Simulation summary

compound & space group & system & expt. & functional & remark & result \\
\hline
ringwoodite (dimagnesium silicate) & - & external pressure of 2.5 GPa & - & revTPSS & - & mean electron effective mass 0.37 electron masses \\
metallic lithium & Fm-3m, #225 & - & - & PET-OMat-S (machine-learned potential) & - & energy relative to the bcc structure -1.23 meV/atom \\
2H-aluminium nitride & - & under biaxial strain of +2% in the (0001) plane & - & PET-OMat-S+D3(BJ) (machine-learned potential) & - & energy relative to the unstrained cell 11.35 meV/atom; mean in-plane stress, positive in tension 8.401 GPa \\
W₇Ta & Pm-3, #200 & - & - & PBEsol & - & resistivity at 300 K 22 μΩ cm \\
TiSiC₂ & R3m, #160 & under biaxial strain of -0.75% in the (0001) plane & - & GW (G0W0@PBE) & - & theoretical smallest direct gap 1.925 eV \\
titanium nickel stannide & F-43m, #216 & constrained to the HfNiSn lattice & - & PBEsol & - & net magnetic moment 0.0 μB per atom \\
L10 AuCu & P4/mmm & - & - & PBEsol & - & resistivity times mean free path, ρλ (in the basal plane) 7.909 10⁻¹⁶ Ω m²; resistivity times mean free path, ρλ (along c) 8.738 10⁻¹⁶ Ω m² \\
Pt₂Cu₃ & P-3m1, #164 & - & - & SevenNet-0 (machine-learned potential) & - & lowest optical phonon at the zone centre (negative if imaginary) 74.72 cm⁻¹ \\
zinc-blende ZnS & F-43m & at 5 GPa & ZnS (zincblende, F-43m) at ambient pressure: bulk modulus = 76.9 GPa (experimental value quoted from literature) & PBEsol & - & bulk modulus 101 GPa \\
Cd₂HgS₃ & P3m1, #156 & - & - & PBEsol & - & density 5.763 g/cm³; mean distance to the nearest neighbour 2.531 Å; lattice constant a 4.141 Å; lattice constant c 10.12 Å; mean distance from the Hg site to its 4 nearest neighbours 2.544 Å \\
Ti₃CN₂ & P-3m1, #164 & - & - & r2SCAN & - & volume 10 Å³ per atom \\
HfVMoC₂ & R3m, #160 & constrained to the TiVMoC₂ lattice & - & PBEsol & - & resistivity times mean free path, ρλ (along c) 14.46 10⁻¹⁶ Ω m² \\
discandium carbide & P-3m1, #164 & constrained to the Ta₂C lattice & - & WC & - & density of states within about 0.2 eV of the Fermi level 1.015 states/eV per atom; mean Fermi velocity 1.940 10⁵ m/s \\
InAl₂P₂As & I-4m2, #119 & under biaxial strain of -1.5% in the (001) plane & - & PBEsol & without LO-TO splitting & highest zone-center phonon frequency 430 cm⁻¹ \\
AlBP2 & P3m1 & +3% uniaxial strain along [1-100] & - & HSE06 & - & theoretical band gap 1.0 eV \\
LaNi₂Ge₂ & I4/mmm, #139 & - & - & PBEsol & without LO-TO splitting & highest zone-center phonon frequency 244 cm⁻¹ \\
InAl₂Sb₂As & I-4m2, #119 & - & - & PBEsol & - & lowest optical phonon at the zone centre (negative if imaginary) 45.00 cm⁻¹; mean lattice thermal conductivity at 300 K 10.31 W/(m K); lattice thermal conductivity across the c axis at 300 K 12.28 W/(m K); mean lattice thermal conductivity at 300 K with a single isotope of each element 10.37 W/(m K) \\
NaLi₂Sb & Fm-3m, #225 & - & - & PBE0@PBE & - & theoretical band gap 1.8 eV \\
cubic dimagnesium silicide & - & under biaxial strain of -2.4% in the (001) plane & unstrained Mg2Si (Fm-3m): Poisson's ratio = 0.18 & PBEsol & doubtful & Poisson's ratio (Hill average) 0.194 \\
potassium azide & R-3m, #166 & - & - & PBEsol & - & hole mass (harmonic mean over directions) 2.206 m_e; shear modulus (Hill average) 4.70 GPa; Young's modulus (Hill average) 12.98 GPa; elastic constant C11 22.20 GPa; elastic constant C12 10.33 GPa \\
rhombohedral elemental antimony & - & under biaxial strain of -1% in the (10-10) plane & unstrained Sb (R-3m): volume = 30.14 Å³/atom (diffraction) & PET-OMAD-S (machine-learned potential) & - & volume 29 Å³ per atom \\
AuCu3-type MgPd₃ & - & - & - & r2SCAN & - & density of states within about 0.2 eV of the Fermi level 0.876 states/eV per atom; mean Fermi velocity 3.313 10⁵ m/s; Drude plasma energy (mean over directions) 6.043 eV; resistivity times mean free path, ρλ (mean over directions) 8.413 10⁻¹⁶ Ω m² \\
CdZnS₂ & P-4m2, #115 & under biaxial strain of +2.4% in the (001) plane & - & Stillinger-Weber (force field) & - & volume 23 Å³ per atom \\
Ag3Ir & Pm-3m & - & - & TPSS & - & volume 16 Å³ per atom \\
HfWSi & P3m1, #156 & - & - & PBEsol & doubtful & resistivity from phonons at 300 K (in the basal plane) 56.87 μΩ cm; resistivity from phonons at 300 K (along c) 113.9 μΩ cm; electron-phonon coupling constant λ 0.706; electrons' mean free path at 300 K 3.458 nm \\
rock-salt lead monoselenide & Fm-3m, #225 & external pressure of 2 GPa & PbSe (Fm-3m) at ambient pressure: band gap = 0.27 eV (approximate) & GW (G0W0@PBE) & - & theoretical band gap 0.2 eV \\
Ga₂PSb & P3m1, #156 & - & - & PBEsol & - & elastic Debye temperature 308.5 K \\
cubic K3Sb & Fm-3m & - & volume = 38.29 Å³/atom (diffraction) & MACE-MPA-0 (machine-learned potential) & - & volume 37 Å³ per atom \\
hexagonal La2O3 & P-3m1 & - & - & PET-OMAD-S (machine-learned potential) & doubtful: it relaxed to a cell whose proportions differ from the given one's by over 8% & lowest optical phonon at the zone centre (negative if imaginary) 116.3 cm⁻¹ \\
HfNiGe & F-43m, #216 & - & - & SCAN & - & volume 16 Å³ per atom \\
delta-TiH2 & Fm-3m & at 1.5 GPa & - & PBEsol & - & lowest optical phonon at the zone centre (negative if imaginary) 1177 cm⁻¹ \\
NaTlO₂ & R-3m, #166 & - & - & PBEsol & - & hole mass (harmonic mean over directions) 1.096 m_e \\